Co1 Hf2 Ni2 Si4 (space group #44) by DFT-PBE => formation enthalpy -0.31 eV atom⁻¹
Al4 As1 P3 (space group #160) by DFT-r2SCAN (remark: doubtful: it includes the strain energy of another functional's geometry) => formation enthalpy -0.71 eV atom⁻¹
spinel CdAl2O4 (space group Fd-3m) by DFT-r2SCAN => formation enthalpy -2.74 eV atom⁻¹ [experimental value: formation enthalpy = -1917 kJ/mol, or -2.838 eV/atom (298 K, Kubaschewski's thermochemical tables)]
As1 Ge1 Pt1 (space group #216) by DFT (LDA) => formation enthalpy -0.28 eV atom⁻¹
Ag2 In2 Se1 Te3 (space group #5) by PET-MAD-S 1.6+D3(BJ) (machine-learned potential) => formation enthalpy -0.38 eV atom⁻¹
K2 Mg1 O2 (space group #71) by SCAN => formation enthalpy -1.76 eV atom⁻¹
Bi6S2Se3Te4 (space group Cm) by PBE+D3(BJ) => formation enthalpy -0.33 eV atom⁻¹
Hg8SSe3Te4 (space group C2/m) by DFT (LDA) (remark: doubtful: it includes the strain energy of another functional's geometry) => formation enthalpy -0.09 eV atom⁻¹
Mg1 Mn1 Se1 Te1 (space group #6) by PET-OMat-S (machine-learned potential) => formation enthalpy -0.60 eV atom⁻¹
Ag1 H1 O6 Ta2 (space group #146) by DFT-PBE => formation enthalpy -1.89 eV atom⁻¹
Au2 Ge2 Te5 (space group #164) by DFT (LDA) (remark: doubtful: it includes the strain energy of another functional's geometry) => formation enthalpy -0.01 eV atom⁻¹
Sn3Ge2Si (space group P3m1) by MACE-MPA-0 (machine-learned potential) => formation enthalpy 0.06 eV atom⁻¹
Ce2 Hf1 O6 (space group #71) by MACE-MPA-0 (machine-learned potential) => formation enthalpy -3.60 eV atom⁻¹
In1 Se4 Ta4 Te4 (space group #216) by DFT-r2SCAN => formation enthalpy -0.65 eV atom⁻¹
Ba1 F6 Zn2 (space group #164) by DFT-PBEsol => formation enthalpy -2.66 eV atom⁻¹
Co3 Ge2 Si1 Ti3 (space group #189) by DFT-r2SCAN (remark: doubtful: it includes the strain energy of another functional's geometry) => formation enthalpy -0.63 eV atom⁻¹
SrHfAs6 (space group Cm) by PET-MAD-S 1.6 (machine-learned potential) => formation enthalpy -0.43 eV atom⁻¹
In2GaP3 (space group Imm2) by WC (remark: doubtful: it includes the strain energy of another functional's geometry) => formation enthalpy -0.26 eV atom⁻¹
Li2 Mn1 O7 P2 (space group #15) by PBE+U => formation enthalpy -2.66 eV atom⁻¹
Fe2 Mn1 (space group #12) by PET-OMat-S (machine-learned potential) => formation enthalpy 0.04 eV atom⁻¹
NaAlGe (space group F-43m) by DFT (LDA) => formation enthalpy -0.09 eV atom⁻¹
Hf1 Mo1 Si1 (space group #216) by DFT-PBEsol (remark: doubtful: it includes the strain energy of another functional's geometry) => formation enthalpy 0.35 eV atom⁻¹
α-boron suboxide by DFT (LDA) => formation enthalpy -0.80 eV atom⁻¹
B1 N2 Sc1 (space group #123) by DFT-PBEsol => formation enthalpy -0.06 eV atom⁻¹
B1 Li1 O4 V1 (space group #62) by PBE+U => formation enthalpy -2.61 eV atom⁻¹
cubic SZO by DFT (LDA) => formation enthalpy -3.66 eV atom⁻¹ [experimental value: SrZrO3 (orthorhombic perovskite, Pnma): formation enthalpy = -1768 kJ/mol, or -3.664 eV/atom (powder, 298.15 K, emf third-law analysis combined with binary oxide data)]
La2 Pb1 Pd2 (space group #127) by rSCAN (remark: doubtful: it includes the strain energy of another functional's geometry) => formation enthalpy -0.90 eV atom⁻¹
C4 Ge1 Pb5 (space group #160) by DFT (LDA) => formation enthalpy 1.28 eV atom⁻¹
Al1 In1 O3 (space group #161) by DFT-PBE (remark: doubtful: it includes the strain energy of another functional's geometry) => formation enthalpy -2.24 eV atom⁻¹
wurtzite ZnO (space group P63mc) by DFT-PBEsol => formation enthalpy -1.49 eV atom⁻¹ [experimental value: formation enthalpy = -348 kJ/mol (hexagonal, 293 K)]
Ag3 Br6 Y1 (space group #225) by MACE-MPA-0 (machine-learned potential) => formation enthalpy -0.75 eV atom⁻¹
Co3 Pd1 (space group #166) by AM05 (remark: doubtful: it includes the strain energy of another functional's geometry) => formation enthalpy 0.12 eV atom⁻¹